[r²SCAN] K₆IrCrF₁₂ (space group #166): largest spin moment on one atom = 2.746 μB
[GGA-PBE] CuCr₄VS₈ (space group #216) (remark: not the ground state): largest spin moment on one atom = 2.835 μB
[LDA (VWN)] CaMnSe2 (space group I41/amd): largest spin moment on one atom = 4.234 μB
[HSEsol] VSnPtSe₆ (space group #156), (0001)-plane biaxial strain: +2%: largest spin moment on one atom = 1.901 μB
[DFT-LDA] GaFeO3 (space group R-3): largest spin moment on one atom = 4.021 μB [experiment: GaFeO3 (Pna21): ordered moment 3.9 μB (for Fe, Fe1 site)]
[DFT-LDA] CuFeSeTe (space group #25), (001)-plane biaxial strain: -1.6%: largest spin moment on one atom = 2.788 μB
[DFT-LDA] FePS₃ (space group #12), (001)-plane biaxial strain: -2.4% (remark: not the ground state): largest spin moment on one atom = 0.000 μB, mean in-plane stress, positive in tension = -5.104 GPa [experiment: unstrained FePS3 (monoclinic layered, C2/m): ordered moment 4.52 μB (single crystal, for Fe, 2 K, single-crystal neutron diffraction)]
[r²SCAN] Sr₂MnSbO₆ (space group #139): largest spin moment on one atom = 3.700 μB
[HSE] Cs₂CoSe₂ (space group #72), (100)-plane biaxial strain: +1.6% (remark: not the ground state): largest spin moment on one atom = 2.418 μB
[HSE03] cubic perovskite BaRuO₃ (space group #221): largest spin moment on one atom = 1.583 μB
[GGA-PBEsol] NiVSbO₆ (space group #9) (remark: not the ground state): largest spin moment on one atom = 1.441 μB
[GGA-PBE] VWN2Se2 (space group P4/mmm), -3% biaxial strain in the (001) plane: largest spin moment on one atom = 0.498 μB